Calculated properties

At the SevenNet-l3i5 (machine-learned potential) level, a sheet of GeSb2Se2Te2 [R3m] (1 layer) (remark: doubtful: it includes the strain energy of another functional's geometry) shows a heat of formation of -0.15 eV atom⁻¹.
According to GGA-PBE, tetragonal Ag2BaAs2 [I4/mmm, #139] has a mean atomic volume of 24.0 A^3/atom. Experiment gives it a volume of 23.02 Å³/atom (295 K, diffraction).
At the DFT-LDA level, orthorhombic Bi2NbTa(010) surface [Imm2, #44] (slab thickness = 7.8 Å) (remark: doubtful: it includes the strain energy of another functional's geometry) shows an E_surf of 0.62 J/m^2.
At the GGA-PBEsol level, orthorhombic Bi2O2Se [Fmmm, #69] shows a Hill-averaged shear modulus GH of 34.22 GPa, a Young's modulus (Voigt–Reuss–Hill average) of 90.77 GPa, an isotropic Poisson ratio (VRH) of 0.326, a vL (polycrystal) of 3.711 km/s, a polycrystalline transverse sound velocity of 1.885 km/s and a Debye temperature from elastic wave velocities of 238.9 K. Experimentally, Bi2O2Se (I4/mmm) has a Young's modulus of 59.9 GPa, a Poisson's ratio of 0.36, a longitudinal speed of sound of 3541 m/s and a transverse speed of sound of 1637 m/s.
According to SevenNet-l3i5+D3(BJ) (machine-learned potential), a Mg_Al center in hexagonal AlInO3 [P63/mmc, #194] (1 of 6 replaced) has a ΔE_sub of 2.12 eV.
At the PET-MAD-S 1.6 (machine-learned potential) level, a Ge_Sn[0] center in trigonal GeSiCSn [P3m1, #156] (36 atoms per supercell, pure elements as reference) shows a formation energy E_f of 0.32 eV.
At the DFT-LDA level, cubic Al12W(001) surface [Im-3, #204] (slab thickness = 11.3 Å) (remark: doubtful: it includes the strain energy of another functional's geometry) shows an E_surf of 1.36 J/m^2.
According to DFT-LDA, orthorhombic TiSiO4(010) surface [Cmmm, #65] (slab thickness = 12.5 Å) has a valence band maximum below the vacuum level of 7.95 eV.
At the DFT-LDA level, trigonal BiTeI [P3m1, #156] shows a conduction-band effective mass of 0.39 m_0.
According to GGA-PBE, a 2D sheet of Hg6Si2O7 has an electron affinity of 3.48 eV.
At the GGA-PBE level, a Si_N center in CuAu-ordered GaAlN2 [P-4m2, #115] (1 of 16 replaced) shows a total spin moment per cell of 1 μ_B and a highest spin magnetic moment among all atomic sites of 0.199 μ_B.
At the HSE06@PBE level, wurtzite SnC(11-20) surface (H-terminated 3.5 Å slab) shows a theoretical bandgap of 4.60 eV.
According to GGA-PBEsol, rhombohedral Zn2SSe(11-20) surface [R3m, #160] (slab thickness = 7.8 Å) has an E_surf of 0.44 J/m^2.
According to MS2, the (110) surface of rock-salt TiN [Fm-3m] (9.0 Å film) (remark: doubtful: it includes the strain energy of another functional's geometry) has an E_surf of 2.93 J/m^2.
At the SevenNet-l3i5 (machine-learned potential) level, a Li_Ta[0] center in rhombohedral NbTaLi2O6 [R3, #146] (40 atoms per supercell, pure elements as reference) shows a formation energy E_f of 12.09 eV.
At the DFT-LDA level, a Va_S[0] center in hexagonal TaSSe [P63mc, #186] (simulation box of 24 atoms) shows an electronic DOS in a window of about ±0.4 eV centered on the Fermi energy of 0.509 states/eV per atom.
At the GGA-PBEsol level, LiFe2ZnAs2 [Pmma] shows a heat of formation of -0.30 eV atom⁻¹.
According to PBE+D3(BJ), a sheet of 4H-SnS2 [P63mc] (2 layers) has a cleaving energy of 0.33 J/m^2.
According to GGA-PBE, tetragonal RuMoRbAs2(100) surface [I-4m2, #119] (slab thickness = 3.9 Å) has an avg. NN distance rNN of 2.681 Å, a distance between the top and bottom atomic planes of the slab of 3.920 Å and a shortest interatomic distance d_min of 2.438 Å.
At the r²SCAN level, a Va_Hf[0] center (site 1 of 2) in tetragonal ZrHf3O8 [I-42m, #121] (24 atoms per supercell, pure elements as reference) (remark: doubtful: it includes the strain energy of another functional's geometry) shows a formation energy E_f of 18.78 eV.
According to PBEsol+D3(BJ), trigonal SnSi3C4(11-20) surface [P3m1, #156] (slab thickness = 8.0 Å) has a valence band maximum below the vacuum level of 5.02 eV.
At the WC level, a 2D sheet of ZrHfSe6 shows a heat of formation of -1.06 eV atom⁻¹.
At the GGA-PBEsol level, monoclinic Nb2YLaO8 [C2, #5] shows a lattice parameter along the a axis of 7.112 Å, a lattice parameter b of 11.15 Å, a cell parameter along the c axis of 5.107 Å, a ρ of 5.854 g cm⁻³, an avg. NN distance rNN of 1.963 Å and an angle between the a and c axes of the conventional cell of 130.6 degrees.
At the r²SCAN level, cubic Si4Ge3C [P-43m, #215] (remark: doubtful: it includes the strain energy of another functional's geometry) shows an alloy formation enthalpy from the F-43m parent compounds SiC and SiGe of 288.7 meV/atom.
At the DFT-LDA level, a Va_Ga[0] center (site 2 of 4) in monoclinic Ga4In2AsSb5 [Pm, #6] (simulation box of 24 atoms) shows an electronic DOS in a window of about ±0.4 eV centered on the Fermi energy of 0.318 states/eV per atom.
According to GGA-PBE, the (11-20) surface of CdPb [P-6m2] (8.5 Å film) has an E_vac − EF of 3.65 eV.
According to GGA-PBEsol, a Va_S[0] center in rhombohedral MnSbS3 [R-3, #148] (30 atoms per supercell, pure elements as reference) (remark: doubtful: it includes the strain energy of another functional's geometry) has a formation energy E_f of 1.19 eV.
At the HSE06@PBE level, monoclinic ZnCd2MgO4 [Pm, #6] shows a theoretical largest gap near EF of 1.990 eV and a theoretical HOMO-LUMO gap of 1.990 eV.
At the GGA-PBEsol level, a thin (100)-oriented layer of PdCo (film thickness ~8 Å, {110}-oriented with respect to the parent cubic axes) shows a net magnetic moment μ of 1.13 μ_B/atom.
According to GGA-PBE, Al substituting for Si in Mg2GeSiN4 [Pc] (1 in 4) (remark: doubtful: the moment doesn't fit the electron count, so bands are partly filled on this k-mesh) has a theoretical largest gap near EF of 3.341 eV and a theoretical HOMO-LUMO gap of 0.000 eV.
At the r²SCAN level, delafossite CoPdO2(11-20) surface (slab thickness = 7.0 Å) shows an electronic DOS in a window of about ±0.2 eV centered on the Fermi energy of 0.314 states/eV per atom.
At the HSE level, an In_Ge center in monoclinic GeSi2O6 [C2, #5] (1 of 4 replaced) shows a theoretical largest gap near EF of 5.359 eV, a theoretical HOMO-LUMO gap of 0.000 eV, a total spin moment per cell of 1 μ_B and a highest spin magnetic moment among all atomic sites of 0.172 μ_B.